{"compound": "CrVO4-type InVO4", "method": "MACE-MPA-0 (machine-learned potential)", "mean atomic volume [A^3/atom]": 14, "experiment": "volume 13.53 Å³/atom (diffraction)"}
{"compound": "Pt6Ag3AuCu4", "space_group": "P1", "method": "DFT-r2SCAN", "mean atomic volume [A^3/atom]": 15}